Calculated properties

When ZrTiC (space group R3m) is calculated with rev-vdW-DF2, the volume is 14.9 Å³/atom.

When Si3C (space group P-4m2) is calculated with Tersoff (force field), the volume is 14.2 Å³/atom.

When Al3P2Sb (space group I-4m2) is calculated with GGA-PBEsol, the volume is 23.1 Å³/atom.

When CdZnS2 (space group P-4m2) (at 1 GPa) is calculated with Stillinger-Weber (force field), the volume is 21.9 Å³/atom.

We ran vdW-DF-cx on hexagonal MgB2 (-0.8% uniaxial strain along [0001]) and found that its volume is 9.7 Å³/atom. In the lab, unstrained MgB2 (P6/mmm) shows a volume of 9.68 Å³/atom (diffraction).

We ran PET-MAD-S 1.6 (machine-learned potential) on rock-salt CaSe (space group Fm-3m) (-3% biaxial strain in the (001) plane) and found that its volume is 25.0 Å³/atom.

When zinc-blende CdS is calculated with WC, the volume is 24.5 Å³/atom. In the lab, it shows a volume of 24.81 Å³/atom (diffraction).

We ran PET-MAD-S 1.6 (machine-learned potential) on magnesite (MgCO3) (space group R-3c) (at 9 GPa) and found that its volume is 8.7 Å³/atom. In experiments on MgCO3 (R-3c) at ambient pressure, the volume is 9.31 Å³/atom (diffraction).

When ScCu2 (space group I4/mmm) is calculated with PET-MAD-S 1.6 (machine-learned potential), the volume is 14.9 Å³/atom.

We ran GGA-PBEsol on rutile-type SiO2 and found that its volume is 7.9 Å³/atom. Experiment gives it a volume of 7.77 Å³/atom (300 K, diffraction).

We ran GGA-PBEsol on Heusler ZrNi2In (space group Fm-3m) and found that its volume is 15.1 Å³/atom.

When ordered Ga0.5Al0.5N (space group P4/mmm) (-2% uniaxial strain along [001]) is calculated with LDA, the volume is 8.7 Å³/atom.

We ran GGA-PBEsol on TiTaC (space group R3m) and found that its volume is 13.2 Å³/atom.

We ran GGA-PBEsol on Ag2CuAl (space group P3m1) and found that its volume is 15.1 Å³/atom.

When ordered LaSb0.75P0.25 (space group Pm-3m) is calculated with GGA-PBEsol, the volume is 31.9 Å³/atom.

When hexagonal close-packed Lu (-1% uniaxial strain along [0001]) is calculated with GGA-PBEsol, the volume is 27.3 Å³/atom. Experiment gives unstrained Lu (P63/mmc) a volume of 29.50 Å³/atom (diffraction).

We ran GFN1-xTB (tight binding) on In2GaP2As (space group I-4m2) and found that its volume is 25.2 Å³/atom.

We ran GGA-PBEsol on layered perovskite Sr2TiO4 (-1.5% uniaxial strain along [001]) and found that its volume is 13.3 Å³/atom. In experiments on unstrained Sr2TiO4 (I4/mmm), the volume is 13.58 Å³/atom (diffraction).

When BaZnSbF (space group P4/nmm) is calculated with LDA, the volume is 22.5 Å³/atom. As measured, it has a volume of 24.08 Å³/atom (293 K, diffraction).

We ran r²SCAN on hexagonal TiB2 (+1% biaxial strain in the (0001) plane) and found that its volume is 8.6 Å³/atom. In the lab, unstrained TiB2 (P6/mmm) shows a volume of 8.55 Å³/atom (diffraction).

When PtGeO2 (space group R-3m) is calculated with r²SCAN, the volume is 12.3 Å³/atom.

When LaLuO3 (space group P-6m2) is calculated with GGA-PBEsol, the volume is 19.6 Å³/atom.

We ran GGA-PBEsol on In (space group I4/mmm) (-2.4% uniaxial strain along [100]) and found that its volume is 25.5 Å³/atom. In the lab, unstrained In (I4/mmm) shows a volume of 25.49 Å³/atom (diffraction).

We ran PET-OMAD-S (machine-learned potential) on 3R-InCuO2 and found that its volume is 13.7 Å³/atom. Experiment gives InCuO2 (R-3m) a volume of 13.60 Å³/atom (diffraction).

We ran GGA-PBE on rock-salt MgO (-2.4% biaxial strain in the (111) plane) and found that its volume is 9.4 Å³/atom. As measured, unstrained MgO (Fm-3m) has a volume of 9.44 Å³/atom (diffraction).

When Mg8Pb3Ge (space group Pm-3m) is calculated with PET-OMAD-S (machine-learned potential), the volume is 25.2 Å³/atom.

When Mg2PI (space group R-3m) is calculated with BLYP+D3(BJ), the volume is 22.9 Å³/atom.

When TaMo3 (space group P4/mmm) is calculated with GGA-PBE, the volume is 16.3 Å³/atom.

We ran GGA-PBEsol on Pt (space group Fm-3m) and found that its volume is 15.0 Å³/atom. In experiments on it, the volume is 15.08 Å³/atom (diffraction).

When CaMgSi2O6 (space group R-3) is calculated with GGA-PBE, the volume is 11.5 Å³/atom. Experimentally, CaMgSi2O6 (C2/c) has a volume of 10.93 Å³/atom (10 K, diffraction).

When wurtzite AlN (+1% biaxial strain in the (10-10) plane) is calculated with PBE+D4, the volume is 10.5 Å³/atom. In the lab, unstrained AlN (P63mc) shows a volume of 10.43 Å³/atom (diffraction).

We ran optB88-vdW on rock-salt SnAs (space group Fm-3m) and found that its volume is 25.5 Å³/atom.